{"compound": "Ni5SnTe2", "space_group": "I4/mmm", "method": "PBE", "ρ [g/cm3]": 7.74, "energy above the convex hull of competing phases [meV atom⁻¹]": -33, "E_coh [eV per atom]": 4.19, "DOS at the Fermi level [per eV per atom]": 0.64}
{"compound": "CeOs2B2", "space_group": "Fddd", "method": "r2SCAN", "largest local moment [Bohr magnetons]": 0.54, "μ0M [T]": 0.07, "abs(P(EF)) [%]": 62, "energy advantage of parallel spin alignment over the best alternative arrangement [meV per magnetic atom]": 2}
{"compound": "RbNaMn2P2", "space_group": "P4mm", "method": "r²SCAN+rVV10", "largest local moment [Bohr magnetons]": 3.78, "μ0M [T]": 0.00, "energy advantage of parallel spin alignment over the best alternative arrangement [meV per magnetic atom]": -507}
{"compound": "Rh2TiAl", "space_group": "Fm-3m", "method": "r2SCAN", "ρ [g/cm3]": 8.31, "energy above the convex hull of competing phases [meV atom⁻¹]": 18, "E_coh [eV per atom]": 5.85, "DOS at the Fermi level [per eV per atom]": 0.72}
{"compound": "KFe2S2", "space_group": "I4/mmm", "method": "r2SCAN", "largest local moment [Bohr magnetons]": 2.97, "μ0M [T]": 0.00, "energy advantage of parallel spin alignment over the best alternative arrangement [meV per magnetic atom]": -79}
{"compound": "Na2NbF6", "space_group": "P42/mnm", "method": "PBE", "largest local moment [Bohr magnetons]": 0.47, "μ0M [T]": 0.09, "energy advantage of parallel spin alignment over the best alternative arrangement [meV per magnetic atom]": 0.0}
{"compound": "GdGaH", "space_group": "Cmcm", "method": "r2SCAN", "average volume per atom [Å^3/atom]": 16.3}
{"compound": "Na3SbS4 (sodium thioantimonate)", "space_group": "I-43m", "method": "PBE", "average volume per atom [Å^3/atom]": 23.9, "expt.": "Na3SbS4 (P-421c): volume 23.39 Å³/atom (diffraction)"}
{"compound": "KOs2In6Sn3", "space_group": "P6/mmm", "method": "r2SCAN", "average volume per atom [Å^3/atom]": 24.9}
{"compound": "Ca2Mn2SbAs3", "space_group": "Pmn21", "method": "r²SCAN+rVV10", "E_f [eV per atom]": -0.88}
{"compound": "KBa2IO6", "space_group": "P21/c", "method": "r2SCAN", "energy cost of O2 loss [eV per molecule]": 2.47, "first-step weight loss due to O2 release [%]": 11.9}
{"compound": "CsCoFeO4", "space_group": "R3", "method": "HSE06", "calculated energy gap [eV]": 2.92}